{"compound": "K3AsS4", "space_group": "I-43m", "method": "DFT-r2SCAN", "formation energy per atom [eV per atom]": -1.03}
{"compound": "Ba2As", "space_group": "I-42d, no. 122", "method": "r²SCAN+rVV10", "volume per atom [Å³/atom]": 40.9, "experiment": "Ba2As (I4/mmm): volume = 38.07 Å³/atom (diffraction)"}
{"compound": "K3Li5In4", "space_group": "I222, no. 23", "method": "DFT-r2SCAN", "net magnetic moment μ [μB/atom]": 0.00}
{"compound": "Pr2CuGaO6", "space_group": "P2_1/c, no. 14", "method": "DFT-HSE06", "remark": "4f moments left out", "largest local moment [μ_B]": 1.09, "μ0M [T]": 0.00, "E(lowest non-FM order) − E(FM) [meV per magnetic atom]": -18}
{"compound": "SrGdPt8B2", "space_group": "P6/mmm, no. 191", "method": "DFT-r2SCAN", "modulus of rigidity (G) [GPa]": 64, "modulus of elasticity in tension [GPa]": 173}
{"compound": "bismuth telluride iodide (BiTeI)", "space_group": "P3m1, no. 156", "method": "PBEsol's harmonic phonons", "band-gap ZPR (fixed lattice) [meV]": -37, "fixed-cell bandgap shift ΔEg at T = 300 K [meV]": -121}
{"compound": "TlAl3Te5", "space_group": "P2_1, no. 4", "method": "DFT-HSE06", "computed minimum direct band gap [eV]": 1.71}
{"compound": "NaTlTe2", "space_group": "I-42d, no. 122", "method": "DFT-r2SCAN", "volume per atom [Å³/atom]": 40.1}
{"compound": "LiHg2TiF6", "space_group": "P-1, no. 2", "method": "r²SCAN+U", "volume per atom [Å³/atom]": 17.4}
{"compound": "FeB2O4", "space_group": "C2, no. 5", "method": "r²SCAN+U", "mass per unit volume [g/cc]": 3.93, "energy relative to the most stable decomposition products [meV/atom]": 46}
{"compound": "Yb3ZrF10", "space_group": "Cmcm, no. 63", "method": "PBE0", "computed minimum direct band gap [eV]": 3.01, "mass per unit volume [g/cc]": 7.21, "energy relative to the most stable decomposition products [meV/atom]": 39}
{"compound": "PtI8", "space_group": "C2/m", "method": "r²SCAN+D4", "net magnetic moment μ [μB/atom]": 0.00}
{"compound": "LuFe2O4", "space_group": "P1, no. 1", "method": "r²SCAN+U", "computed minimum direct band gap [eV]": 0.49, "experiment": "LuFe2O4 (R-3m): band gap = 0.5 eV (optical spectroscopy)"}
{"compound": "Mn2VO5", "space_group": "C2/c, no. 15", "method": "r²SCAN+U", "computed Eg [eV]": 0.85}
{"compound": "KFeNiP2", "space_group": "P4/nmm", "method": "DFT-r2SCAN", "largest local moment [μ_B]": 2.45, "μ0M [T]": 0.00, "magnitude of the spin polarization at the Fermi level [%]": 0.0, "E(lowest non-FM order) − E(FM) [meV per magnetic atom]": -212}
{"compound": "CsBeF3", "space_group": "Pnma, no. 62", "method": "DFT-HSE06", "computed Eg [eV]": 8.70}
{"compound": "3C-barium ruthenium trioxide", "system": "spin polarization neglected", "method": "DFT-r2SCAN", "volume per atom [Å³/atom]": 12.8, "experiment": "BaRuO3 (R-3m): volume = 13.78 Å³/atom (diffraction)"}
{"compound": "IrInSn", "space_group": "F-43m", "method": "DFT-r2SCAN", "bulk modulus [GPa]": 127}
{"compound": "orthorhombic potassium fluoborate", "method": "r²SCAN+rVV10", "volume per atom [Å³/atom]": 12.9, "experiment": "volume = 13.97 Å³/atom (diffraction)"}
{"compound": "bismuthyl iodide (BiOI)", "space_group": "R-3m, no. 166", "method": "DFT-HSE06", "computed Eg [eV]": 2.43, "experiment": "BiOI (matlockite (PbFCl type), P4/nmm): band gap = 1.89 eV (single crystal, indirect)"}
{"compound": "La2Cu2Cd", "space_group": "P4/mbm, no. 127", "method": "DFT-PBE", "net magnetic moment μ [μB/atom]": 0.00}
{"compound": "SrMg2Sb2", "space_group": "P-3m1", "method": "DFT-r2SCAN", "computed minimum direct band gap [eV]": 2.12}
{"compound": "HfMn3Rh4", "space_group": "Cmmm, no. 65", "method": "DFT-r2SCAN", "formation energy per atom [eV per atom]": -0.67}
{"compound": "lead monoxide (PbO)", "space_group": "Pmn2_1, no. 31", "method": "optB86b-vdW", "volume per atom [Å³/atom]": 19.0, "experiment": "PbO (P4/nmm): volume = 19.84 Å³/atom (diffraction)"}